Computed values

Crystal  Symmetry  System  measured  Theory  Remark  Result
powellite (CaMoO4)  -  Ti dopant on a Mo site, on 1 of 8 sublattice sites  -  DD-r²SCANH  -  net spin magnetic moment per cell 2 μB
delta-Cr  -  (001) slab, 6.2 Å thick  Cr (bcc, Im-3m): mean surface energy 2.2 J/m²  DFT-HSE06  doubtful: it includes the strain energy of another functional's geometry  surface energy per unit area 4.07 J/m²
Ta3Zr3GaBi2  P-62m  -  -  MACE-MPA-0 (machine-learned potential)  -  shear modulus (VRH average) 49.29 GPa; VRH-averaged elastic modulus E 129.2 GPa; single-crystal elastic constant C11 179.1 GPa; single-crystal elastic constant C12 108.3 GPa; single-crystal elastic constant C13 83.98 GPa; single-crystal elastic constant C33 134.1 GPa
KSr2InBr6  R3  neutral antisite K on the Sr sublattice (site 2 of 2), 30-atom simulation cell, with respect to the elemental phases  -  SevenNet-0 (machine-learned potential)  -  formation energy E_f 1.82 eV
HfSeH2  R3m  neutral H vacancy defect (site 1 of 2), calculated in a cell of 32 atoms  -  DFT-r2SCAN  -  mean radial displacement of the defect's first coordination shell (positive outward) -0.138 Å; largest atomic shift in the host crystal 0.295 Å
Mg4Pt2Ag  R-3m  -  -  PET-MAD-S 1.6 (machine-learned potential)  -  shear modulus (VRH average) 34.06 GPa; VRH-averaged elastic modulus E 89.34 GPa; single-crystal elastic constant C11 129.2 GPa; single-crystal elastic constant C12 65.43 GPa; single-crystal elastic constant C13 49.13 GPa; single-crystal elastic constant C33 126.8 GPa
NbWMo2  F-43m  -  -  DFT-PBEsol  -  single-crystal elastic constant C44 97.29 GPa; Poisson's ratio (Voigt–Reuss–Hill average) 0.309; longitudinal sound velocity vl (polycrystalline) 5.857 km/s; transverse elastic wave velocity in the polycrystal 3.078 km/s; Debye temperature from elastic constants 407.6 K
SrTaNO2  P4mm  -  SrTaNO2 (perovskite, I4/mcm): band gap 2.2 eV  r²SCAN+rVV10  -  computed largest energy gap near the Fermi level 1.576 eV; computed HOMO-LUMO gap 1.576 eV
MgZn2Sn5O8  Pmm2  -  -  RS-DDH  -  computed VBM–CBM gap 2.05 eV
ZrSe2I2  C2/m  freestanding sheet, 3-layer stack  -  PET-MAD-S 1.6+D3(BJ) (machine-learned potential)  -  cleavage energy 0.26 J/m²
Ge3Sb2Se3Te3  Cm  -  -  r²SCAN+rVV10+SOC  -  density of states within about 0.4 eV of the Fermi energy 0.185 states/eV per atom
TaCo6Al5  Cmmm  neutral Al vacancy (site 3 of 3), 36-atom cell  -  DFT-PBEsol  -  density of states within about 0.4 eV of the Fermi energy 0.614 states/eV per atom; spin polarisation near the Fermi level 7.71 %; net spin magnetic moment per cell 1.96 μB; largest on-site spin moment 0.290 μB
TaMo15  Pm-3m  -  -  DFT-HSE06  -  density of states within about 0.4 eV of the Fermi energy 0.425 states/eV per atom
PbZnSeTe  P3m1  freestanding sheet, 3-layer stack  -  HSEsol  -  computed VBM–CBM gap 0.92 eV
KMnSbI6  P312  -  -  MACE-MPA-0 (machine-learned potential)  without LO-TO splitting  maximum zone-center phonon frequency (no LO-TO splitting) 157 cm⁻¹
ZrSnTe4  Imma  -  -  DFT-HSE06  -  computed VBM–CBM gap 0.00 eV
NaLiTe  P-62m  Bi dopant on a Te site (next to 6 Li and 3 Na), Bi doping level: 5.56%  -  r²SCAN+D4  -  net spin magnetic moment per cell 1 μB; largest on-site spin moment 0.331 μB
delafossite CuAlO2  R-3m  Ti dopant on a Cu site, on 1 of 13 sublattice sites  -  DFT-HSE06  doubtful  largest on-site spin moment 1.299 μB
Fe4As4TeSe3  P1  -  -  DFT-HSE06  -  ΔE_mix vs. P21/c FeAsTe and P21/c FeAsSe 17.74 meV per atom
Ti3Ta2Ge3  P63/mcm  -  -  DFT (LDA)  -  density of states within about 0.4 eV of the Fermi energy 0.748 states/eV per atom
CaY2AlO  P4/mmm  neutral Ca vacancy defect, calculated in a cell of 30 atoms  -  DFT-HSE06  -  density of states within about 0.4 eV of the Fermi energy 0.307 states/eV per atom
SiS  Cmc21  -  -  MS-B86bl  -  computed direct band gap 0.539 eV
Cs2PdTe2  Pbam  Au dopant on a Pd site, on 1 of 8 sublattice sites  -  DFT (LDA)  doubtful: it includes the strain energy of another functional's geometry  ΔE_sub 0.80 eV
Ag2AlTeSe4  P1  Si substituting for Al, 1 in 4  -  PET-OMAD-S (machine-learned potential)  -  ΔE_sub 0.33 eV
Hf4ZnAlN2  P-6m2  -  -  r²SCAN+SOC  -  density of states within about 0.2 eV of the Fermi energy 0.287 states/eV per atom
NbWAl6  C2/m  neutral Al vacancy (next to 8 Al, 2 Nb and 2 W), 24-atom cell, from the pure elements  -  DFT-PBEsol  -  formation energy E_f 0.94 eV
KCaAs  P4/nmm  neutral K vacancy defect, calculated in a cell of 24 atoms  -  DFT-r2SCAN  -  largest atomic shift in the host crystal 0.130 Å
Mg2V2O7  C2/m  -  -  HISS  -  computed direct band gap 5.051 eV; hole eff. mass (directional harmonic avg.) 2.338 mₑ
A15 V3Sn  -  -  -  vdW-DF3-opt2  -  density of states within about 0.4 eV of the Fermi energy 1.392 states/eV per atom
triclinic BiTaO4  -  Ga dopant on a Ta site (site 1 of 2), on 1 of 4 sublattice sites  undoped BiTaO4 (P-1): band gap 2.77 eV (powder, UV-visible diffuse reflectance)  rev-vdW-DF2  -  computed largest energy gap near the Fermi level 2.917 eV; computed HOMO-LUMO gap 0.077 eV
InGa3Se2S2  P-3m1  Ge dopant on a Ga site (next to 1 Ga and 3 Se), on 1 of 18 sublattice sites  -  r²SCANh  doubtful  computed largest energy gap near the Fermi level 0.949 eV; net spin magnetic moment per cell 1 μB
Ti4RhCo  P4/mmm  -  -  DFT-PBEsol  -  length of lattice vector a 2.995 Å; c 9.573 Å